Compound & Space group & observed & Theory & Calculated direct band gap [eV] \\
\hline
Cs2Ba3I8 & C2 & - & hybrid DFT (HSE06) & 4.63 \\
matlockite (ClFPb) & - & band gap 5.2 eV (single crystal, reflection spectroscopy) & hybrid DFT (HSE06) & 4.59 \\